First-principles data

Compound & Space group & Theory & V/N [Å^3/atom] & experiment \\
\hline
Hf$_2$GaN & P6$_3$/mmc & r2SCAN+rVV10 & 15.2 & - \\
Pd$_8$In$_2$Po & P4/mmm & r²SCAN & 17.4 & - \\
ZrTi3N & Cmcm & r²SCAN & 16.0 & - \\
cobalt antimonate & P$\bar{3}$1m & r²SCAN & 11.6 & CoSb2O6 (P42/mnm): volume 11.14 Å³/atom (diffraction) \\
Sb$_4$Cl$_{13}$F$_7$ & P1 & r2SCAN+D4 & 25.8 & - \\
ZnInAlS4 & I-4 & r²SCAN & 22.7 & - \\
lutetium gallium garnet & Ia$\bar{3}$d & r²SCAN & 11.3 & - \\
Sc2WC2 & C2/m & PBEsol & 13.4 & - \\